Simulation summary

| Crystal | Space group | Case | experiment | Functional | Remark | Result |
|---|---|---|---|---|---|---|
| IrCoSi2 | P2_1, monoclinic | ε_biax = +1% in the (001) plane | - | MACE-MPA-0 (machine-learned potential) | - | mean atomic volume 12.2 Å³ per atom |
| Li4Mn3GaO8 | C2, monoclinic | - | - | PBE+U | - | enthalpy of formation -2.16 eV atom⁻¹ |
| PtNbSe2Te2 | P3m1, trigonal | - | - | r²SCAN+rVV10 | doubtful: it includes the strain energy of another functional's geometry | enthalpy of formation -0.37 eV atom⁻¹ |
| cerium dioxide | I4_1/amd, tetragonal | - | CeO2 (Fm-3m): bulk modulus 220 GPa (powder, high-pressure synchrotron X-ray diffraction) | PBE | - | bulk modulus K 120 GPa |
| KNa3Cr2F12 | P-4m2, tetragonal | - | - | PBE+U | - | unit cell dimension a 5.753 Å; length of lattice vector c 7.757 Å |
| LaPb2TaO6 | Pmm2, orthorhombic | - | - | PBE | doubtful | hole effective mass (harmonic mean over directions) 0.966 m₀ |
| HfZr3O8 | P-4m2 | -1.5% biaxial strain in the (001) plane | - | MACE-MPA-0+D3(BJ) (machine-learned potential) | - | strain-induced change in total energy 8.853 meV per atom; mean in-plane normal stress in the tension-positive convention -8.442 GPa |
| A15 Nb3Ga | Pm-3n, cubic | - | - | PW91 | - | electronic density of states near the Fermi level (within about 0.2 eV) 1.555 states/eV per atom |
| 9R lithium metal | - | uniaxial strain ∥ [0001]: -1% | unstrained Li (R-3m): volume 21.06 Å³/atom (20 K, diffraction) | PET-MAD-S 1.6 (machine-learned potential) | - | mean atomic volume 20.9 Å³ per atom |
| gamma-CuI | F-43m | - | band gap 2.95 eV (sphalerite, 298 K, direct) | HSE06+D3(BJ) | - | calculated band gap 2.56 eV |
| ordered GaSb0.5As0.5 | P-4m2, tetragonal | - | - | PET-MAD-S 1.6 (machine-learned potential) | - | mean atomic volume 25.8 Å³ per atom |
| Ba2CdTeS6 | I4/m, tetragonal | 3 GPa | - | PBEsol | - | unit cell dimension a 6.562 Å; length of lattice vector c 11.28 Å; calculated density 4.833 g cm⁻³; average nearest-neighbor distance ⟨dNN⟩ 2.656 Å; shortest Te nearest-neighbour distance 2.556 Å; distance from Te to its farthest first-shell neighbor 2.648 Å |